Computed values

| Formula | Symmetry | Functional | Result | observed |
|---|---|---|---|---|
| La2AgBiS5 | Pnma | DFT-HSE06 | calculated lowest direct bandgap 1.93 eV; calculated band-gap energy (incl. SOC) 1.69 eV; calculated minimum vertical band gap in the presence of SOC 1.75 eV | - |
| Rb2Mg3SiAs4 | C222, No. 21 | DFT-HSE06 | calculated lowest direct bandgap 1.97 eV; calculated band-gap energy (incl. SOC) 1.68 eV | - |
| RbK5Bi2 | P3m1, No. 156 | r2SCAN+rVV10 | calculated lowest direct bandgap 0.42 eV; calculated band-gap energy (incl. SOC) 0.00 eV | - |
| SrGeSe2 | Pmc21, No. 26 | DFT-HSE06 | calculated lowest direct bandgap 1.21 eV; calculated band-gap energy (incl. SOC) 1.08 eV | - |
| Ti7Sn3O20 | Cmmm, No. 65 | DFT-HSE06 | calculated lowest direct bandgap 3.30 eV; calculated band-gap energy (incl. SOC) 3.30 eV; calculated minimum vertical band gap in the presence of SOC 3.30 eV | - |
| Na14Mn2O9 | P-3, No. 147 | DFT-HSE06 | calculated lowest direct bandgap 1.97 eV | - |
| Ra2UO3N | Immm, No. 71 | DFT-r2SCAN | calculated lowest direct bandgap 1.44 eV; calculated band-gap energy (incl. SOC) 1.15 eV | - |
| SrCaMg2Cl8 | P2/m, No. 10 | DFT-HSE06 | calculated lowest direct bandgap 6.14 eV; calculated band-gap energy (incl. SOC) 6.10 eV | - |
| CaV4O8 | C2/m | DFT-HSE06 | calculated lowest direct bandgap 0.74 eV | - |
| Tl3Sc3HfTe8 | R-3m, No. 166 | r2SCAN+rVV10 | calculated lowest direct bandgap 0.20 eV; calculated band-gap energy (incl. SOC) 0.00 eV | - |
| K2Cr2UTe6 | C2/m, No. 12 | DFT-HSE06 | calculated lowest direct bandgap 1.33 eV | - |
| rubidium cadmium fluoride | R-3c, No. 167 | DFT-r2SCAN | calculated lowest direct bandgap 4.00 eV | - |
| Rb2LiTiCl6 | C2/m, No. 12 | DFT-HSE06 | calculated lowest direct bandgap 2.79 eV | - |
| defect chalcopyrite manganese gallium selenide | - | GW (G₀W₀@r2SCAN) | calculated lowest direct bandgap 3.05 eV; calculated band-gap energy (incl. SOC) 2.97 eV; spectral weight of the quasiparticle peak at the VBM 0.75; spectral weight of the quasiparticle peak at the CBM 0.77 | band gap 2.67 eV (defective chalcopyrite, single crystal, 0 K, temperature-dependent optical absorption) |
| IrF4 | P21/c | DFT-HSE06 | calculated lowest direct bandgap 2.05 eV | - |
| NaMg3AlMo5O20 | P-1, No. 2 | DFT-HSE06 | calculated lowest direct bandgap 5.18 eV; calculated band-gap energy (incl. SOC) 5.18 eV | - |
| Cs2Sc2HfTe6 | C2/m, No. 12 | r2SCAN+rVV10 | calculated lowest direct bandgap 1.37 eV; calculated band-gap energy (incl. SOC) 0.47 eV | - |
| TlCrAsO6 | C2 | DFT-HSE06 | calculated lowest direct bandgap 1.95 eV; calculated band-gap energy (incl. SOC) 1.95 eV | - |
| P | P2/m | DFT-HSE06 | calculated lowest direct bandgap 0.78 eV; calculated band-gap energy (incl. SOC) 0.53 eV; calculated minimum vertical band gap in the presence of SOC 0.78 eV | P (black phosphorus, Cmce): band gap 0.31 eV (single crystal, literature experiment), band gap 0.3 eV (bulk) |
| K2RaBr6 | P-1 | r2SCAN+rVV10 | calculated lowest direct bandgap 2.41 eV; calculated band-gap energy (incl. SOC) 2.28 eV | - |
| Cs2Cd3Te4 | Ibam, No. 72 | DFT-HSE06 | calculated lowest direct bandgap 2.49 eV; calculated band-gap energy (incl. SOC) 2.24 eV; calculated minimum vertical band gap in the presence of SOC 2.24 eV | band gap 2.45 eV (single crystal, direct, undoped) |
| Fe5Si3O12 | Cc, No. 9 | DFT-HSE06 | calculated lowest direct bandgap 2.27 eV | - |
| lanthanum dititanate | C2/m, No. 12 | DFT-HSE06 | calculated lowest direct bandgap 5.82 eV; calculated band-gap energy (incl. SOC) 5.76 eV | La2Ti2O7 (P21): optical gap 4.0 eV; La2Ti2O7 (monoclinic perovskite, P21): band gap 3.8 eV |
| C6H10CoO6 | C2/c, No. 15 | DFT-HSE06 | calculated lowest direct bandgap 3.66 eV | - |